DFT results

optB88-vdW run on 2H-WTe2 in P63/mmc finished: theoretical band gap = 0.83 eV [observed: WTe2 (1T' monolayer, Pmn21): band gap = 0.06 eV (monolayer, film, doped, ARPES)]
MEAM (force field) run on MnFeCo₃Ni₃ in R3̄m, rhombohedral, -1.5% equibiaxial strain in (0001) finished: average volume per atom = 11.0 Å3/atom
PET-OMAD-S (machine-learned potential) run on ScGa₃Al₂N₆ in Cm, monoclinic (remark: without LO-TO splitting) finished: ω_max(Γ) = 738 cm-1
GGA-PBE run on Ga₂GeSiO₇ in Cm, monoclinic finished: average nearest-neighbor distance at the 6-coordinate Ga site = 2.125 Å
GGA-PBE run on AlSb in P4/mmm, on the lattice of SnSb finished: avg. NN distance rNN = 2.961 Å, average nearest-neighbor distance at the 6-coordinate Al site = 3.129 Å
r2SCAN+D3(BJ) run on InGa₅Te₆, 2D slab, +2.4% in-plane biaxial strain finished: EA = 3.71 eV
PET-OMat-S+D3(BJ) (machine-learned potential) run on YSc₂N₃ in C2/m, monoclinic (remark: without LO-TO splitting) finished: ω_max(Γ) = 637 cm-1
LDA run on ZrSnS₄, 2D slab finished: EA = 6.49 eV
PW91 run on CoAg in P6̄m2, hexagonal, -2% axial strain in the [112̄0] direction finished: magnetic moment = 0.87 μB per atom
PET-MAD-S 1.6 (machine-learned potential) run on In₃AuSn in Cm, monoclinic, +2.4% biaxial strain in (001), no Poisson relaxation finished: strain energy per atom = 8.584 meV per atom, mean in-plane stress (negative in compression) = 2.176 GPa
LDA run on PtNiSi₂ in Pmn2₁, orthorhombic finished: first-shell Si bond distance (max.) = 2.731 Å
GGA-PBEsol run on Th₂AlAu₃ in P6̄m2, hexagonal finished: average volume per atom = 21.9 Å3/atom
PW91 run on Si₂Mo₂CN in Cmmm, orthorhombic finished: density of states N(E) averaged over approximately EF ± 0.2 eV = 0.555 states/eV per atom
GGA-PBE run on Ti2CoAl3 in P4mm finished: density of states N(E) averaged over approximately EF ± 0.2 eV = 0.804 states/eV per atom
PBE+D4 run on In₂GaAlAs₄ in Pmm2, orthorhombic, -1.6% equibiaxial strain in (100) finished: theoretical band gap = 0.30 eV
PET-OMat-S (machine-learned potential) run on iron monoselenide in P6₃mc, hexagonal (remark: doubtful: it includes the strain energy of another functional's geometry) finished: formation energy = 0.07 eV/atom [observed: FeSe (P4/nmm): formation enthalpy = -75.3 kJ/mol (298 K)]
rev-vdW-DF2 run on TaTiSe2Te2 in P3m1 finished: mass per unit volume = 7.178 g cm⁻³, avg. NN distance rNN = 2.656 Å, lattice parameter a = 3.576 Å, lattice parameter c = 13.41 Å, average nearest-neighbor distance at the 6-coordinate Ta site = 2.711 Å
GGA-PBE run on In₂CO in R3̄m, rhombohedral, -2.4% axial strain in the [0001] direction finished: average volume per atom = 13.8 Å3/atom
PBE+D3(BJ) run on WSSe in R3m finished: formation energy = -0.74 eV/atom
r²SCAN run on InCuAu₂Sn₂ in Immm, orthorhombic (remark: doubtful: it relaxed to a cell whose proportions differ from the given one's by over 8%) finished: formation energy = -0.02 eV/atom
GGA-PBEsol run on Pt₁₀Tl₂AsP in Pmmm, orthorhombic, -2.4% axial strain in the [100] direction finished: first-shell Pt bond distance (max.) = 2.978 Å, ⟨ε⊥⟩ = 1.060 %
GGA-PBEsol run on TaVS₅ in I4mm, tetragonal finished: density of states N(E) averaged over approximately EF ± 0.2 eV = 0.574 states/eV per atom
GGA-PBEsol run on C15 ZrZn₂, external pressure of 5 GPa finished: lowest zone-centre optic mode frequency (negative when imaginary) = 108.0 cm-1
PET-OMat-S (machine-learned potential) run on LiScNi₂O₄ in P4/mmm, tetragonal finished: largest normal-mode wavenumber at the simulation cell's Brillouin-zone center = 702.1 cm-1